Calculated properties

trigonal Si2CGe in P3m1, no. 156, +0.8% (11-20) biaxial strain by DFT-PBE => volume per atom 15.6 Å3/atom
YAlBN3 in P3m1 by MACE-MPA-0 (machine-learned potential) => min. optical phonon freq. at Γ (imag. as negative) -68.62 cm^-1
BeLu2P2S in P-6m2 by DFT-HSE06 => calculated bandgap 1.65 eV
monoclinic PbGe3Se2Te2 in C2/m, no. 12 by MACE-MPA-0 (machine-learned potential) => volume per atom 26.9 Å3/atom
hexagonal VN (vanadium nitride) in P63/mmc, no. 194, +1% (0001) biaxial strain by DFT-PBEsol => min. optical phonon freq. at Γ (imag. as negative) 246.3 cm^-1
monoclinic Ru-Cu compound RuCu3 in C2/m, no. 12 by PET-OMat-S (machine-learned potential) (remark: without LO-TO splitting) => highest optical phonon frequency at Γ 247 cm^-1
trigonal YScAl2O6 (yttrium scandium aluminum oxide) in P-3m1, no. 164 by DFT-r2SCAN => lattice parameter a 3.334 Å, c-axis lattice parameter 11.48 Å, density 4.264 g/cc, mean nearest-neighbour distance 1.921 Å
HfTi2VO8 in Pm, +2.4% uniaxial strain along [100], other dimensions held by DFT (LDA) (remark: doubtful: the gap is so narrow that the bands may be crossed or inverted) => calculated bandgap 0.04 eV
LuYGa2O6 in Imm2 by DFT-r2SCAN => min. optical phonon freq. at Γ (imag. as negative) -70.56 cm^-1, ε_∞ (isotropic average) 4.220, mean long-wavelength refractive index 2.054
rhombohedral PbHgI4 (lead mercury iodide) in R-3m, no. 166 by DFT (LDA) => directional harmonic mean hole mass ⟨1/m_h*⟩⁻¹ 0.751 mₑ
hexagonal Zn2SbI in P-6m2, no. 187, at 0.5 gigapascals by DFT-PBEsol (remark: without LO-TO splitting) => highest optical phonon frequency at Γ 144 cm^-1
inverse Heusler Fe2NiSi by revTPSS => density of states N(E) averaged over approximately E_F ± 0.2 eV 0.771 states/eV per atom, average band velocity magnitude at E_F 3.263 10⁵ m/s, DOS spin polarization near E_F -44.24 %, highest spin moment of any atom 2.600 Bohr magnetons
monoclinic Se2SiO6 in P21/c, no. 14 by SevenNet-l3i5 (machine-learned potential) => E_form -1.36 eV atom⁻¹
rhombohedral HfTa2WC4 (hafnium tantalum tungsten carbide) in R3m, no. 160, -1% (0001) biaxial strain by DFT-r2SCAN => lattice parameter a 3.131 Å, c-axis lattice parameter 62.52 Å, density 14.50 g/cc, mean nearest-neighbour distance 2.215 Å, minimum first-shell distance around C 2.186 Å, maximum first-shell bond length around carbon 2.271 Å
tetragonal ordered Cd0.2Zn0.8O in I-4m2, no. 119 by DFT-PBEsol (remark: doubtful: the gap is so narrow that the bands may be inverted) => effective mass of electrons 0.06 mₑ
GeSi2N4 in P21/m, +2.4% uniaxial strain along [001], other dimensions held by DFT-PBE => directional harmonic mean hole mass ⟨1/m_h*⟩⁻¹ 1.284 mₑ, uniaxial stress (+ tensile, − compressive) 8.620 GPa
β-Si3N4, initial space group P63/m by DFT-PBEsol => volume per atom 10.6 Å3/atom; vs experiment: volume 10.40 Å³/atom (295 K, diffraction)
monoclinic ordered In0.5Ga0.25Al0.25P in Cm, no. 8 by HSEsol => calculated direct band gap 1.989 eV
rhombohedral AgGaOS in R3m, no. 160 by DFT-PBEsol => density 6.641 g/cc, mean nearest-neighbour distance 2.302 Å, lattice parameter a 3.259 Å, c-axis lattice parameter 18.40 Å, mean distance between the sulfur site and the 6 closest atoms 2.511 Å
hexagonal InTe (indium telluride) in P63/mmc, no. 194 by PBE+D3(BJ) => elastic constant C33 35.40 GPa, elastic constant C44 8.84 GPa
trigonal Ru2Co5Ge2Si2 in P3m1, no. 156 by WC => magnetic moment 0.20 μ_B/atom
cubic Ag-Cu-Ti compound AgCu2Ti in F-43m, no. 216 by DFT-PBE => E_form 0.07 eV atom⁻¹
rhombohedral ordered CdS0.5Se0.5 in R3m, no. 160 by WC => effective mass of electrons 0.07 mₑ
rhombohedral BiSb (bismuth antimonide) in R3m, no. 160 by DFT-PBE (remark: doubtful: the gap is so narrow that the bands may be crossed or inverted) => calculated bandgap 0.03 eV